DFT results

formula & symmetry & system & method & remark & result & measured \\
\hline
TiCl3 & - & Pb substituting for Ti in a sheet, 12.5% Pb & PBE & - & workfunction 5.38 eV & - \\
cubic Laves phase W₂Hf & - & Re on the W site, 1 in every 16 substituted & r2SCAN & - & N(E) within ~0.4 eV of E_F 0.397 states/eV per atom & - \\
2H-WSSe & P6₃mc & 2D slab, number of layers: 1 & HSE06@PBE & doubtful & valence band maximum below the vacuum level 5.94 eV & - \\
ordered Ga₀.₂Al₀.₈As & Imm2 & neutral As vacancy (next to 2 Al and 2 Ga), 30-atom cell, chemical potentials of the pure elements & LDA & - & formation energy E_f 3.66 eV & - \\
ZrSSe & - & Sb on the S site in a sheet, 1 in every 12 substituted & SCAN & doubtful & workfunction 5.95 eV & - \\
(0 0 1)-oriented MnK₂F₄ surface & I4/mmm & 13.1 Å thick film & LDA & - & electron affinity (EA) 1.35 eV & - \\
ZnS & Cm & - & PBEsol & - & cell parameter a 6.562 Å; b 3.789 Å; cell length c 15.64 Å & - \\
Co₄NbTi & F4̄3m & - & LAK & - & N(E) within ~0.4 eV of E_F 1.064 states/eV per atom; spin polarization around the Fermi energy -14.41 %; largest on-site spin moment 1.746 μ_B & - \\
CsLaCdN2 & Cmc21 & (100) surface, 3.7 Å film & PET-MAD-S 1.6 (machine-learned potential) & - & surface formation energy 0.50 J/m² & - \\
In2PAs & P3m1 & (11-20) surface, 6.3 Å film & HSE06@PBE & - & electron affinity (EA) 4.02 eV & - \\
PbSe & - & (001) surface slab, t ≈ 9 Å, outermost Pb atoms replaced with Mg & PBEsol & - & mean nearest-neighbour (NN) spacing 2.829 Å; geometric thickness (center to center of the outermost atoms) 6.015 Å; distance from a substituted site to the nearest host atom in the film 2.650 Å & - \\
(1 0 0)-oriented C11b AlCr₂ surface & - & 4.4 Å thick film & r2SCAN & doubtful & mean nearest-neighbour (NN) spacing 2.331 Å; z_max − z_min of the slab's atomic positions 3.560 Å; minimum distance between any two atoms 2.205 Å & - \\
YAuMg & P-62m & - & AM05 & - & N(E) within ~0.4 eV of E_F 0.815 states/eV per atom & - \\
Li₃Sb & Immm & - & BLYP & - & volume per atom 18.1 Å^3/atom & Li3Sb (Fm-3m): volume 17.75 Å³/atom (diffraction) \\
ScGa3O6 & Cm & - & MACE-MPA-0 (machine-learned potential) & - & E_form -2.35 eV per atom & - \\
AlLuO₃ & R3c & - & PBEsol & - & E_form -3.51 eV per atom & - \\